Simulation summary

[r²SCAN+rVV10] cubic K2TlAsS3 [P213, #198]: computed band gap E_g = 2.49 eV
[r²SCAN+rVV10] TlInSe2 [Fd-3m] (remark: without LO-TO splitting): highest phonon wavenumber at q = 0 (without LO–TO splitting) = 169 cm-1
[r2SCAN] orthorhombic NaSr2SbO [Cmcm, #63]: volume per atom = 25.6 Å^3/atom
[a calculation of effective masses (r²SCAN on HSE06's structure, without spin-orbit coupling)] tetragonal Cs2SbCl6 [I41/amd, #141]: ⟨m_h*⟩ = 3.06 mₑ, electron effective mass for density of states calculations = 9.59 mₑ, electron effective mass in the lightest direction = 8.64 mₑ, m*_e along the heaviest axis = 37.28 mₑ, energy of the next band above the CBM at the same k-point, relative to the CBM = 0.12 eV, m*_DOS,h = 2.94 mₑ
[r2SCAN] orthorhombic ZrTa2NbB4 [Pmm2, #25]: volume per atom = 11.8 Å^3/atom
[the Bethe-Salpeter equation (on r²SCAN's bands, from G0W0's gap)] tetragonal InPS4 [I-4, #82], gap: G0W0: computed first bright exciton energy (based on the G0W0 gap) = 3.88 eV
[r2SCAN] L21 ScNi2Al: ρ(300 K) for 8 nm × 8 nm wire from r2SCAN = 18.1 micro-ohm cm
[r2SCAN] monoclinic YSiB3O8 [P21/c, #14]: strongest IR line intensity at 770–1250 cm⁻¹ normalized to the sum over the entire spectrum = 10 %, I_IR of the most intense line in the range 770–1250 cm⁻¹ = 1302 km/mol per formula unit, volume-normalised total infrared band strength in the range 770–1250 cm⁻¹ = 75.76 km/mol per Å³
[r²SCAN+D3] orthorhombic BiICl2 [Pnma, #62]: calculated density = 4.84 g/cm^3
[r2SCAN] Cs2NaAsO4 [P21/m]: volume per atom = 19.3 Å^3/atom; vs experiment: volume = 19.27 Å³/atom (diffraction)
[r²SCAN+rVV10] orthorhombic ordered Sn2.5Si0.5O6P [Iba2, #45]: computed smallest valence-to-conduction band separation at the same k-point = 3.67 eV
[r²SCAN+D4] rhombohedral La2GeI2 [R-3m, #166]: min. optical phonon freq. (Γ point) = 53 cm-1, wavenumber of the highest vibrational mode at the Brillouin zone center with TO–LO splitting = 193 cm-1, mean wavenumber of the polar vibrational modes = 100 cm-1